DFT results

triclinic SrV2P4O14 in P-1, +1.5% uniaxial strain along [010]; DFT-HSE06; largest local spin magnetic moment μ_spin: 1.864 μ_B
monoclinic KCoAs3O9 in Cc; PBE+U; cell volume per atom: 15.8 Å³/atom
tetragonal Cu2PtNiAl4 in P4/mmm; MACE-MPA-0 (machine-learned potential); cell volume per atom: 13.2 Å³/atom
cubic HfSiO4 in F-43m; DFT-PBE (remark: without LO-TO splitting); highest-frequency Γ mode without LO–TO splitting: 1050 1/cm; vs experiment: HfSiO4 (I41/amd): highest zone-centre phonon 1018 cm⁻¹ (Raman spectroscopy)
rhombohedral Na2TiWO6 in R3, -1.5% uniaxial strain along [11-20]; DFT-PBE; unit cell dimension c: 13.60 Å; crystal density: 5.352 g/cc; ⟨d_NN⟩: 1.961 Å; minimum first-shell distance around O: 1.822 Å; distance from oxygen to the furthest atom in its first coordination sphere: 2.103 Å; average strain perpendicular to the loading direction: 0.529 %
Sn3Si in P3m1; PET-MAD-S 1.6 (machine-learned potential); cell volume per atom: 31.3 Å³/atom
orthorhombic YVCoCu in Amm2; SevenNet-0 (machine-learned potential); lowest zone-center optical phonon frequency (negative if imaginary): 78.45 1/cm
ZrTe2, ultrathin sheet, on the lattice of TiTe2; DFT (LDA); work function: 4.79 eV
trigonal ordered CdS0.5Se0.5 in P3m1; Stillinger-Weber (force field); cell volume per atom: 26.2 Å³/atom
orthorhombic V2Se5 in Pbam, at 3 GPa; PET-OMat-S (machine-learned potential); enthalpy relative to the I4/mmm phase: -255.1 meV/atom
trigonal NbVN2 in P3m1, +0.5% biaxial strain in the (0001) plane; AM05; DOS within ~0.2 eV of E_F: 0.392 states/eV per atom
Rb2Pd3Te4 in Fddd; MACE-MPA-0 (machine-learned potential); formation energy per atom: -0.64 eV/atom
C14 Laves phase NbFe2 in P63/mmc, +1.5% shear strain between [0001] and [1-100]; PET-OMat-S (machine-learned potential); strain energy E_s: 0.563 meV/atom; shear stress σ_s: 0.910 GPa
tetragonal MgWO4 in I41/amd; TPSS; harmonic mean of the directional hole effective masses: 3.132 mₑ
Si4Ge3C in P-43m; DFT-r2SCAN; N(E_F): 0.028 states/eV per atom
orthorhombic Pb2ZrSnO6 in Amm2; HSE06@PBE; computed E_gap: 3.63 eV
Au in Fm-3m; DFT-r2SCAN; bulk modulus: 156 GPa; vs experiment: bulk modulus 173 GPa (fcc)
trigonal Lu2ScGa9 in P-3m1; PET-MAD-S 1.6 (machine-learned potential); c44: 53.08 GPa; isotropic Poisson ratio (VRH): 0.208; isotropic aggregate V_P: 4.232 km s⁻¹; polycrystalline transverse sound velocity: 2.570 km s⁻¹; elastic-constant Debye temperature T_D: 324.8 K
orthorhombic SbInS2Te in Imm2; PET-OMAD-S (machine-learned potential) (remark: without LO-TO splitting); highest-frequency Γ mode without LO–TO splitting: 313 1/cm
cuprite Cu2O, +1.2% biaxial strain in the (001) plane; MACE-MPA-0 (machine-learned potential); strain energy E_s: 0.738 meV/atom; mean biaxial stress (tension positive): 0.753 GPa
trigonal ordered Cd0.5Hg0.5Te in P3m1, at 1 GPa; DFT-PBEsol; lowest zone-center optical phonon frequency (negative if imaginary): 19.82 1/cm
monoclinic ordered PtNiGa1.5Al1.5 in Pm, +1.5% biaxial strain in the (001) plane; RPBE; cell volume per atom: 16.1 Å³/atom
cubic perovskite PbHfO3, started as Pm-3m; SevenNet-l3i5 (machine-learned potential); cell volume per atom: 14.4 Å³/atom; vs experiment: PbHfO3 (Pbam): volume 13.97 Å³/atom (diffraction)
monoclinic Ba5Ni4CO13 in Pm; PBE+U; cell volume per atom: 14.3 Å³/atom